Simulation summary

With PBE+D3(BJ), we obtain for an isolated sheet of Zn₂AsBr (parallel-stacked bilayer, Br on top of As) an a-axis length of 4.116 Å, a mean nearest-neighbor separation of 2.447 Å, a vertical height h between the lowest and highest atoms of 10.88 Å and a distance between the centres of the two layers of 7.265 Å. With rev-vdW-DF2, we obtain for an isolated sheet of MoTe₂ (2L, θ = 180°, Te atop Te) an a-axis length of 3.530 Å, a mean nearest-neighbor separation of 2.729 Å, a vertical height h between the lowest and highest atoms of 11.42 Å and a distance between the centres of the two layers of 7.787 Å. With PBE+D3(BJ), we obtain for an isolated sheet of BiSbTe₃ an a-axis length of 4.284 Å, a mean nearest-neighbor separation of 3.046 Å and a vertical height h between the lowest and highest atoms of 7.490 Å. With PBE+D3(BJ), we obtain for an isolated sheet of Ta₂SiS₂ (2L, θ = 180°, S atop S) an a-axis length of 3.502 Å, a mean nearest-neighbor separation of 2.504 Å, a vertical height h between the lowest and highest atoms of 15.12 Å and a distance between the centres of the two layers of 9.204 Å. Calculations on an isolated sheet of WTe₂ (two monolayers stacked with a 180° twist, tellurium above tungsten) with rev-vdW-DF2 yield an a-axis length of 3.537 Å, a mean nearest-neighbor separation of 2.733 Å, a vertical height h between the lowest and highest atoms of 10.74 Å and a distance between the centres of the two layers of 7.106 Å. Calculations on an isolated sheet of TiSe₂ (bilayer, parallel stacking, Se above subsurface Se) with r2SCAN+D3(BJ) yield an a-axis length of 3.537 Å, a mean nearest-neighbor separation of 2.548 Å, a vertical height h between the lowest and highest atoms of 9.133 Å and a distance between the centres of the two layers of 6.080 Å. Calculations on B27 TiSi with PBEsol yield an a-axis length of 6.455 Å, a unit-cell edge length b of 3.622 Å, a lattice constant c of 4.963 Å, a ρ of 4.348 g cm⁻³, a mean nearest-neighbor separation of 2.468 Å and an average distance from Ti to its 7 nearest neighbors of 2.603 Å. When it is measured, a = 6.55, b = 3.64, c = 4.99 Å (published cell of synthetic TiSi, on the paper's own axes) and the density is 4.24 g/cm³ (yeite, FeB type, single crystal, calculated from EBSD cell and empirical formula). With PBE+D3(BJ), we obtain for an isolated sheet of BiInSeTe₂ (two monolayers stacked with a 180° twist, tellurium above selenium) an a-axis length of 4.221 Å, a mean nearest-neighbor separation of 2.959 Å, a vertical height h between the lowest and highest atoms of 16.84 Å and a distance between the centres of the two layers of 9.906 Å. With rev-vdW-DF2, we obtain for an isolated sheet of SnSb₂Te₄ (parallel-stacked bilayer, Te on top of Sb) an a-axis length of 4.338 Å, a mean nearest-neighbor separation of 3.076 Å, a vertical height h between the lowest and highest atoms of 25.40 Å and a distance between the centres of the two layers of 14.23 Å. Calculations on an isolated sheet of NbS₂ (2L, θ = 180°, S-over-hollow registry) with PBE+D3(BJ) yield an a-axis length of 3.303 Å, a mean nearest-neighbor separation of 2.465 Å, a vertical height h between the lowest and highest atoms of 8.942 Å and a distance between the centres of the two layers of 5.802 Å. Calculations on GaAl2PAs2 (Imm2) with PBE yield an a-axis length of 4.003 Å, a unit-cell edge length b of 12.00 Å, a lattice constant c of 5.657 Å, a ρ of 3.721 g cm⁻³, a mean nearest-neighbor separation of 2.418 Å and an average distance from Ga to its 4 nearest neighbors of 2.451 Å. Calculations on an isolated sheet of MoSe₂ (two monolayers stacked with a 180° twist, selenium above molybdenum) with PBE+D3(BJ) yield an a-axis length of 3.280 Å, a mean nearest-neighbor separation of 2.529 Å, a vertical height h between the lowest and highest atoms of 9.738 Å and a distance between the centres of the two layers of 6.384 Å.